Simulation summary

Experiment gives KClO3 (P21/m) a band gap of 8.0 eV (reflection and photoemission yield spectra). monoclinic KClO3 [P21/m] was studied in SCAN, where its calculated direct gap Eg^dir equals 6.06 eV.

Within HSE06 with spin-orbit coupling, Bi₃(TeO₆)(BO₃) [P6₃, #173] (r2SCAN-optimized structure) is found to have a calculated direct gap Eg^dir of 3.65 eV.

aragonite-type SrCO₃ was studied in LAK, where its calculated direct gap Eg^dir equals 5.16 eV.

Within HSE, CsYTe₃O₈ [R-3, #148] is found to have a calculated direct gap Eg^dir of 4.77 eV.

In the lab, Ga2Se3 (Cc) shows a band gap of 2.28 eV (optical absorption edge). Within r²SCAN, beta-Ga₂Se₃ is found to have a calculated direct gap Eg^dir of 1.62 eV.

Measurements on Ag2Mo2O7 (P-1) find a smallest direct gap of 2.71 eV (diffuse reflectance). Within DFT-LDA, Ag2Mo2O7 [P-1] is found to have a calculated direct gap Eg^dir of 1.42 eV.

As measured, Li2CdGeS4 (Pmn21) has an optical gap of 3.15 eV (powder, direct, diffuse reflectance). wurtzite-stannite Li₂CdGeS₄ was studied in r²SCAN0, where its calculated direct gap Eg^dir equals 4.49 eV.

monoclinic TlGaSe₂ [C2/c, #15] was studied in B3LYP (remark: it relaxed far from the starting structure), where its calculated direct gap Eg^dir equals 2.56 eV.

Within G0W0 from r²SCAN, vacancy-ordered double perovskite Rb₂TeBr₆ [Fm-3m, #225] (r2SCAN+rVV10 optimized structure) is found to have a calculated direct gap Eg^dir of 3.72 eV.

KBaB₅O₉ [P2₁/c, #14] (r2SCAN-optimized structure) was studied in HSE06 with spin-orbit coupling, where its calculated direct gap Eg^dir equals 6.82 eV.

Experiment gives Nb3Se5Cl7 (P21/m) a band gap of 1.49 eV (monoclinic, 300 K). Nb₃Se₅Cl₇ [P2₁/m, #11] (r2SCAN+rVV10 optimized structure) was studied in G0W0 from PBE, where its calculated direct gap Eg^dir equals 2.04 eV.

When ThOTe (P4/nmm) is measured, the optical gap is 1.45 eV (at an unstated temperature, by optical absorption, on a single crystal). Within vdW-DF2, ThOTe [P4/nmm, #129] (remark: it relaxed far from the starting structure) is found to have a calculated direct gap Eg^dir of 1.01 eV.

Within HSE, β-GeS2 [P21/c] (remark: it relaxed far from the starting structure) is found to have a calculated direct gap Eg^dir of 3.52 eV.

YCd₄O(BO₃)₃ [Cm, #8] was studied in revPBE+D3, where its calculated direct gap Eg^dir equals 2.27 eV.

When ZnSe (F-43m) is measured, the band gap is 2.8 eV (0 K). zinc-blende ZnSe [F-43m] was studied in HSE, where its calculated direct gap Eg^dir equals 2.33 eV.

Experiment gives CsInCl3 (I4/m) an optical gap of 3.0 eV (charge-ordered distorted double perovskite, 300 K, optical absorbance). Within HISS, CsInCl₃ [I4/m, #87] (r2SCAN+rVV10 optimized structure) is found to have a calculated direct gap Eg^dir of 2.95 eV.